Crystal  Space group  Case  measured  Method  Remark  Formation enthalpy [eV per atom]
Sc₆ZnInC₂  P4/mmm, tetragonal  -  -  GGA-PBEsol  -  -0.6
Li₂Nb₄O₁₁  C2/m, monoclinic  -  -  SevenNet-0+D3(BJ) (machine-learned potential)  -  -2.5
MgNb2O6  P42/mnm  -  MgNb2O6 (Pbcn): formation enthalpy -2576 kJ/mol (powder, DSC heat of reaction of MgO with Nb2O5)  LDA  doubtful: it includes the strain energy of another functional's geometry  -3.2
HfZr₅N₆  P2/m, monoclinic  -  -  GGA-PBEsol  -  -1.9
NiAs-type molybdenum mononitride  -  -  MoN (phase not stated): formation enthalpy -17 kcal/mol, or -0.369 eV/atom  MACE-MPA-0 (machine-learned potential)  -  -0.4
ordered Sc₀.₅In₀.₅N  Imma, orthorhombic  -  -  r²SCAN  -  -1.0
TiTaNbN₃  Imm2, orthorhombic  -  -  r²SCAN  -  -1.4
Mn₂PtNi₅  P4/mmm, tetragonal  -  -  AM05  -  -0.1
In₃Au  Fm3̄m, cubic  -  -  GGA-PBE  -  0.0
In₃Ag₅  Pm, monoclinic  -  -  GGA-PBEsol  -  0.0
PtAu₇  Fm3̄m, cubic  -  -  PET-OMat-S (machine-learned potential)  -  0.0
Sc3Al2InN6  P-1  P-1 order with 43% unlike pairs  -  GGA-PBEsol  -  -1.4
vacancy-ordered double perovskite Rb2ZrCl6  Fm-3m  -  -  SCAN  -  -2.3
Er₁₂Fe₂In₃  I4/mmm, tetragonal  -  -  GGA-PBE  -  -0.2
LaYGa₂O₆  P4/mmm, tetragonal  -  -  GGA-PBE  -  -2.5
CdPbO₂  P4mm, tetragonal  -  -  LDA  doubtful: it includes the strain energy of another functional's geometry  -1.1